- SrBi2Nb2O9 (Cmc21): DFT-r2SCAN energy required to separate the solid into free neutral atoms 5.67 eV/atom
- rutile TiO₂ (#136): DFT-PBE (remark: of the electrons alone, at long wavelengths) refr. index 2.80, Δn 0.278 [experimental value: refractive index = 2.75 (rutile, visible light), size of the birefringence = 0.287 (rutile, mean value)]
- Fe₂VSn (#225): optB86b-vdW lattice constant a 5.966 Å [experimental value: a = 5.959 Å (diffraction)]
- CuHg(SeO3)2 (P21/c): vdW-DF3-opt2 calculated energy gap 0.8 eV
- CrF₂ (#14): HSE06+D3 (remark: D3 may have made this false) calculated energy gap 3.9 eV
- Ta₄AlC₃ MAX phase: DFT-r2SCAN energy required to separate the solid into free neutral atoms 7.87 eV/atom
- TbVO4 (I41/amd): vdW-DF3-opt2 elastic tensor component C33 314 GPa, elastic tensor component C44 45.8 GPa, elastic tensor component C66 15.9 GPa [experimental value: C66 = 13.1 GPa]
- wulfenite (PbMoO₄): r2SCAN+D4 volume per atom 15 Å^3/atom [experimental value: volume = 14.90 Å³/atom (diffraction)]
- MgBr₂ (#164): SCAN enthalpy of formation -1.7 eV/atom [experimental value: formation enthalpy = -524 kJ/mol (CdI2 type)]
- hausmannite (Mn₃O₄), at the r2SCAN+U geometry: G₀W₀@r2SCAN with spin-orbit coupling calculated energy gap 2.2 eV
- CsAg₅Te₃ (#136): r2SCAN+D3 lattice constant a 14.620 Å, lattice constant c 4.546 Å [experimental value: a = 14.672, c = 4.601 Å (diffraction)]
- orpiment (As₂S₃): PET-OMat (a learned potential that was trained on PBE), at its own relaxed structure and not DFT's enthalpy of formation -0.1 eV/atom [experimental value: formation enthalpy = -22.156 kcal/mol (orpiment, 298 K)]
- LaIr3 (R-3m): rVV10 volume per atom 19 Å^3/atom
- La2O2Te (I4/mmm), on the r2SCAN structure: B3LYP calculated smallest direct gap 3.55 eV
- C-type Gd₂O₃: DFT-PBEsol lattice constant a 10.721 Å [experimental value: a = 10.813 Å]
- zinc-blende CdSe (F-43m): RPBE enthalpy of formation -0.6 eV/atom [experimental value: CdSe (α, P63mc): formation enthalpy = -142.3 kJ/mol (298.15 K, third law evaluation, transpiration vapour pressure)]
- HgCr2S4 (Fd-3m): BEEF-vdW lattice constant a 10.415 Å [experimental value: a = 10.237 Å (spinel)]
- B1 BaSe: optB86b-vdW enthalpy of formation -2.1 eV/atom [experimental value: formation enthalpy = -89 kcal/mol, or -1.93 eV/atom (298.15 K)]
- Bi3O4Cl (C2/c): DFT-PBEsol enthalpy of formation -1.3 eV/atom
- 3C-SiC (#216): PBE+D3 lattice constant a 4.349 Å [experimental value: a = 4.359 Å (β (fcc))]
- RbOs₂O₆ β-pyrochlore: revTPSS lattice constant a 10.177 Å [experimental value: a = 10.108 Å (2 K, diffraction)]
- Nb3Au (Pm-3n): r2SCANh Nb spin moment 0.29 Bohr magnetons
- EuIrGe₃ (#107): r2SCANh bulk modulus B0 103 GPa [experimental value: bulk modulus = 100 GPa (powder, 295 K, synchrotron XRD to 38 GPa in neon)]
- Sm₂Ti₂O₅S₂ (#139): HSEsol volume per atom 15 Å^3/atom [experimental value: volume = 15.22 Å³/atom (diffraction)]